{"formula": "L12 Au3Ni", "sg": "No. 221", "case": "at 8 GPa", "xc": "DFT (PBE)", "remark": "doubtful", "density of states within about 0.2 eV of the Fermi level [states/eV per atom]": 0.590}
{"formula": "orthorhombic InAlPSb", "sg": "No. 25", "xc": "RPBE", "volume [Å³ per atom]": 28.9}
{"formula": "rhombohedral Ni2P2S3Se3", "sg": "No. 146", "xc": "SCAN", "largest spin moment on one atom [μB]": 1.380}
{"formula": "tetragonal YRh2Si2", "sg": "No. 139", "case": "at 6 GPa", "xc": "MACE-MPA-0 (machine-learned potential)", "lowest optical phonon at the zone centre (negative if imaginary) [cm⁻¹]": 139.3}
{"formula": "rhombohedral PbAl2TiO6", "sg": "No. 155", "xc": "DFT (PBEsol)", "remark": "doubtful: it includes the strain energy of another functional's geometry", "energy of formation [eV per atom]": -2.51}
{"formula": "cubic Mo2Co", "sg": "No. 225", "xc": "DFT (PBEsol)", "energy of formation [eV per atom]": 0.68}
{"formula": "3C-SiC", "sg": "No. 216", "xc": "MS2", "volume [Å³ per atom]": 10.3, "experiment": "volume 10.35 Å³/atom (diffraction)"}
{"formula": "rhombohedral MgScGaO4", "sg": "No. 160", "case": "+3% biaxial strain in the (0001) plane", "xc": "DFT (PBEsol)", "mean electron mass [electron masses]": 0.41}
{"formula": "cubic BaSnO3", "sg": "No. 221", "case": "at 8 GPa", "xc": "DFT (PBEsol)", "remark": "without LO-TO splitting", "top optical phonon [cm⁻¹]": 676, "experiment": "BaSnO3 (cubic perovskite, Pm-3m): highest zone-centre phonon 723 cm⁻¹ (single crystal, LO3 mode, flux-grown, far-IR spectroscopy)"}
{"formula": "NbSSe", "case": "two-dimensional (2D) nanosheet, +0.5% biaxial strain in its plane", "xc": "LDA (VWN)+SOC", "calculated band gap [eV]": 0.00}
{"formula": "IrO2", "sg": "P42/mnm", "case": "+1.5% biaxial strain in the (110) plane, other dimensions held", "xc": "MACE-MPA-0 (machine-learned potential)", "lowest optical phonon at the zone centre (negative if imaginary) [cm⁻¹]": 145.0}
{"formula": "trigonal ScLuO3", "sg": "No. 156", "xc": "DFT (PBE)", "volume [Å³ per atom]": 12.2}
{"formula": "monoclinic Ge2Si5C5", "sg": "No. 8", "case": "at 1.5 GPa", "xc": "r2SCAN meta-GGA", "remark": "doubtful", "density of states within about 0.4 eV of the Fermi level [states/eV per atom]": 0.104}
{"formula": "rhombohedral In6P5As", "sg": "No. 146", "xc": "SevenNet-0 (machine-learned potential)", "lowest optical phonon at the zone centre (negative if imaginary) [cm⁻¹]": 63.56}
{"formula": "cubic LiSrHfBiO6", "sg": "No. 216", "xc": "DFT (PBE)", "remark": "doubtful", "hole mass (harmonic mean over directions) [m_e]": 1.496}
{"formula": "rhombohedral BiAlO3", "sg": "R3c", "case": "-2% biaxial strain in the (0001) plane", "xc": "DFT (PBE)", "energy relative to the unstrained cell [meV/atom]": 11.38, "mean in-plane stress, positive in tension [GPa]": -8.205}